First-principles data

formula	symmetry	case	theory	remark	result	expt.
tetragonal BaSiP$_{2}$	I$\bar{4}$2d, No. 122	light: 638, lifetime: 1, gap: HSE06, bands: semilocal	AMSET (on r2SCAN's bands)	-	electron mobility in the cell 57.4 cm² V⁻¹ s⁻¹; hole mobility in the cell 39.3 cm² V⁻¹ s⁻¹	-
tetragonal LiScGe	P4/nmm, No. 129	-	r2SCAN	-	shear elastic modulus 49 GPa; modulus of elasticity 117 GPa	-
hexagonal FeAl$_{6}$Si$_{2}$	P$\bar{6}$2m, No. 189	-	r2SCAN	-	maximum on-site magnetic moment 1.00 μ_B; μ$_{0M}$ 0.00 T; modulus of the electron spin polarization P(E$_{F}$) 0.00 %; E(lowest non-FM order) − E(FM) -13 meV per magnetic atom	-
hexagonal ThPtP	P$\bar{6}$m2, No. 187	-	r2SCAN	-	shear elastic modulus 72 GPa; modulus of elasticity 186 GPa	-
Heusler ScPd$_{2}$Ga	-	-	r2SCAN+rVV10	-	density ρ 8.66 g/cm^3; energy above the convex hull of competing phases -14 meV atom⁻¹; cohesive energy of the solid 4.92 eV per atom; DOS at E$_{F}$ 0.46 per eV per atom	-
cubic Ca$_{6}$HfO$_{8}$	Fm$\bar{3}$m, No. 225	-	r2SCAN+rVV10	-	density ρ 4.24 g/cm^3; energy above the convex hull of competing phases 21 meV atom⁻¹; cohesive energy of the solid 6.25 eV per atom	-
monoclinic Ag$_{2}$InGaTe$_{2}$Se$_{2}$	C2, No. 5	-	r2SCAN	-	bulk modulus B$_{0}$ 47 GPa	-
hexagonal SrGaGe	P6$_{3}$/mmc, No. 194	-	r2SCAN	-	V/N 24.9 Å3/atom	-
monoclinic Na$_{2}$CrF$_{4}$	P2$_{1}$/c, No. 14	-	derived from the RPA on the spins' coupling (on r2SCAN+U's orbitals)	too small to rank the orders	RPA energy of the ferromagnetic state relative to the most stable antiparallel order 0.0 meV per magnetic atom	-
cubic Mn$_{2}$Co$_{21}$B$_{6}$	Fm$\bar{3}$m, No. 225	-	r2SCAN	-	computed band gap after filling with hydrogen 0.00 eV	-
monoclinic magnesium tetraphosphide (MgP$_{4}$)	P2$_{1}$/c, No. 14	-	r2SCAN	-	V/N 19.7 Å3/atom	volume = 19.46 Å³/atom (diffraction)
monoclinic NaZr$_{2}$VF$_{11}$	C2/m, No. 12	-	r2SCAN+U	-	density ρ 3.55 g/cm^3; energy above the convex hull of competing phases -6 meV atom⁻¹	-